DFT (r2SCAN) run on Ge₃SiC₂ (space group P3m1), at 0.5 GPa finished: N(E) within ~0.2 eV of EF = 0.252 states/eV per atom
SevenNet-l3i5+D3(BJ) (machine-learned potential) run on Hf₂Ti₃O₁₀ (space group R-3m) finished: mean atomic volume = 9.9 Å³/atom
PBE+D3(BJ) run on SrSeS (space group Cc) finished: frequency of the lowest Γ-point optical mode (negative values denote imaginary frequencies) = 64.54 1/cm
DFT-PBEsol run on Te2P2O9 (space group Cc) finished: calculated energy gap = 3.65 eV [measured: band gap 4.3 eV]
DFT-PBEsol run on CdZnS₂ (space group P3m1), +0.5% biaxial strain in the (0001) plane finished: electron band mass = 0.14 m_e
MACE-MPA-0 (machine-learned potential) run on Ru₅Ir (space group P-6m2), +0.8% uniaxial strain along [1-100] finished: E_strained − E_unstrained = 1.616 meV/atom, uniaxial tensile stress (negative in compression) = 4.605 GPa
PET-OMAD-S (machine-learned potential) run on K₂SbNbO₆ (space group P4/mmm), -2.4% biaxial strain in the (001) plane, other dimensions held finished: E_strained − E_unstrained = 20.98 meV/atom, mean biaxial stress (tension positive) = -11.85 GPa
SevenNet-0 (machine-learned potential) run on CoSe (space group P63/mmc), at 3 GPa finished: mean atomic volume = 14.2 Å³/atom [measured: CoSe (P63/mmc) at ambient pressure: volume 15.12 Å³/atom (diffraction)]
SevenNet-0 (machine-learned potential) run on Au₂O₃F (space group R-3m) finished: formation energy = -0.16 eV/atom
SevenNet-0 (machine-learned potential) run on Sr₂ZrTiS₆ (space group P-3m1) finished: frequency of the lowest Γ-point optical mode (negative values denote imaginary frequencies) = -103.8 1/cm
DFT-PBEsol run on ZnPb3 (space group P63/mmc) finished: N(E) within ~0.2 eV of EF = 0.494 states/eV per atom
AM05 run on Ru₂AlO₄ (space group Fd-3m), on the lattice of Fe2AlO4 finished: magnetic moment per atom = 0.15 μB per atom